Computed values

* Ni₃Co₄Fe₇ [No. 123], at 8 GPa: r2SCAN+rVV10 density of states within about 0.4 eV of the Fermi level 0.781 states/eV per atom, spin polarisation near the Fermi level -67.06 %, largest spin moment on one atom 2.998 μB
* rock-salt BaSe [Fm-3m], at 1.5 GPa: PET-OMat-S (machine-learned potential) (remark: without LO-TO splitting) top optical phonon 108 cm⁻¹ [expt.: BaSe (Fm-3m) at ambient pressure: highest zone-centre phonon = 100 cm⁻¹ (infrared reflection TO mode)]
* HfSn3S8 [C2/m], +1% biaxial strain in the (100) plane: r2SCAN+D3(BJ) mean electron mass 0.49 electron masses
* ScRuP [P-62m]: GGA-PBEsol energy of formation -1.25 eV per atom
* Al₂CaSi₂ [No. 164], +3% biaxial strain in the (0001) plane, other dimensions held: SevenNet-0 (machine-learned potential) lowest optical phonon at the zone centre (negative if imaginary) 88.87 cm⁻¹
* ScGaSi₂O₇ [No. 5]: GGA-PBE hole mass (harmonic mean over directions) 2.232 m_e
* Ge7Si5 [R3]: r2SCAN meta-GGA computed band gap 0.52 eV
* CoMnK₂F₆ [No. 123], +2.4% uniaxial strain along [100]: GGA-PBEsol (remark: not the ground state) volume 13.9 Å³ per atom
* CaNi3Cr4O12 [Im-3]: PBE+U largest spin moment on one atom 2.740 μB
* tetragonal ReCsO₄ [No. 141]: GGA-PBE energy of formation -1.88 eV per atom [expt.: ReCsO4 (Pnma): formation enthalpy = -1076 kJ/mol (298 K)]
* MoVTe4, sheet: GGA-PBE (remark: doubtful) work function 4.89 eV
* vacancy-ordered double perovskite Cs₂TeCl₆, +2% biaxial strain in the (001) plane, other dimensions held: GGA-PBEsol lowest optical phonon at the zone centre (negative if imaginary) 32.12 cm⁻¹, mean electronic relative permittivity 3.253, long-wavelength refractive index (mean over directions) 1.804, birefringence (extraordinary less ordinary index) 0.000
* NiHfGeSi [No. 31]: WC density of states within about 0.2 eV of the Fermi level 0.317 states/eV per atom
* SnIn₄ [No. 12], +1.5% biaxial strain in the (001) plane, other dimensions held: GGA-PBE mean distance to the nearest neighbour 3.317 Å, shortest distance from In to its first shell of neighbours 3.316 Å, longest distance from In to its first shell of neighbours 3.654 Å
* GaAuScHf [No. 216]: PET-OMat-S (machine-learned potential) volume 19.4 Å³ per atom
* InAlN2 [P3m1]: GGA-PBEsol density 5.463 g/cm³, mean distance to the nearest neighbour 1.953 Å, lattice constant a 3.307 Å, lattice constant c 5.449 Å, shortest distance from In to another atom 2.095 Å
* HfAl₂CaO₆ [No. 155]: HSE06 hybrid DFT computed band gap 5.50 eV
* Zr₃N₂ [No. 167]: GGA-PBEsol density of states within about 0.2 eV of the Fermi level 0.409 states/eV per atom
* Cu₂O [No. 224]: GGA-PBE lowest optical phonon at the zone centre (negative if imaginary) 66.98 cm⁻¹
* AlGa₃In₂As₆ [No. 156]: r2SCANh computed smallest direct gap 0.815 eV
* AlIn₃N₄ [No. 8], +1.5% biaxial strain in the (001) plane: GGA-PBE computed smallest direct gap 0.370 eV
* Ag [Fm-3m]: GGA-PBEsol bulk modulus 118 GPa [expt.: bulk modulus = 100.7 GPa (fcc)]
* beta-SnS [No. 63], -0.5% biaxial strain in the (100) plane: GGA-PBEsol lattice constant a 4.049 Å, lattice constant b 11.22 Å, lattice constant c 4.015 Å, density 5.489 g/cm³, mean distance to the nearest neighbour 2.588 Å, shortest distance from Sn to its first shell of neighbours 2.588 Å [expt.: unstrained SnS (orthorhombic, Pnma): density = 5.08 g/cm³]
* DyTaO4 [P2/c], -2% uniaxial strain along [010]: r2SCANh (remark: not the ground state) computed band gap 3.95 eV
* WSTe [No. 160], at 2 GPa: DFT-LDA mean electron mass 0.40 electron masses
* Al₁₀MoTi₅ [No. 99]: GGA-PBEsol energy of formation -0.41 eV per atom
* SnGe₈Si [No. 8], -1.5% biaxial strain in the (001) plane: SevenNet-0 (machine-learned potential) energy relative to the unstrained cell 2.074 meV/atom, mean in-plane stress, positive in tension -0.921 GPa
* HfZnP₂ [No. 160]: GGA-PBE bulk modulus 63 GPa
* Si₂GeO₆ [No. 21], +0.8% biaxial strain in the (001) plane: GGA-PBEsol longest distance from Ge to its first shell of neighbours 1.733 Å, strain normal to the (001) plane -1.005 %
* Ni2GaAs [Pmc21], +3% shear strain between [010] and [001]: vdW-DF-C09 density of states within about 0.2 eV of the Fermi level 0.380 states/eV per atom
* TaFePb₂O₆ [No. 25], +1% biaxial strain in the (010) plane: GGA-PBE (remark: not the ground state) longest distance from Pb to its first shell of neighbours 2.814 Å, strain normal to the (010) plane -0.872 %
* HfSrSb₂Te₂ [No. 99]: PET-OMAD-S (machine-learned potential) lowest optical phonon at the zone centre (negative if imaginary) 52.53 cm⁻¹